formula & space group & system & theory & remark & result & lab value \\
\hline
tetragonal aluminium monoxycarbide (Al2CO) & No. 122 & - & DFT-PBEsol & without LO-TO splitting & highest optical phonon frequency at Γ 802 cm^-1 & - \\
ZnCd2HgS3Se & Pm & - & DFT (r2SCAN) & - & effective mass of electrons 0.11 m_e & - \\
trigonal TaV2N3 & No. 157 & - & r²SCAN+SOC & - & cell volume per atom 11.4 Å3/atom & - \\
cubic perovskite strontium ferrate(IV) & - & - & M06-SX & - & net spin moment 0.80 μ_B/atom & saturation moment per atom 0.7 μB (in a saturating field, 4 K, pulsed-field magnetization along [111]) \\
hexagonal MoRhNi & No. 194 & - & PET-OMat-S (machine-learned potential) & - & ΔEf 0.05 eV atom⁻¹ & - \\
rhombohedral SrIr2Zn & No. 166 & - & HSE03+SOC & - & calculated energy band gap 0.00 eV & - \\
rhombohedral Cd2Zn2SeTe3 & No. 160 & - & optB86b-vdW & - & calculated minimum direct band gap 0.398 eV & - \\
orthorhombic Zr2NbIr2 & No. 71 & - & hybrid DFT (HSE06) & - & calculated energy band gap 0.00 eV & - \\
Sr2Ge3Al5 & P-4m2 & - & WC & - & ΔEf -0.25 eV atom⁻¹ & - \\
Zn3TeS2 & I212121 & +2% biaxial strain in the (001) plane & DFT (r2SCAN) & - & strain energy Es 5.850 meV atom⁻¹; average in-plane stress (tensile positive) 2.255 GPa & - \\
trigonal Ca2MgO3 & No. 164 & - & MACE-MPA-0 (machine-learned potential) & - & compression modulus 115 GPa & - \\
trigonal Cs3BrI2 & No. 164 & - & DFT (r2SCAN) & without LO-TO splitting & highest optical phonon frequency at Γ 84 cm^-1 & - \\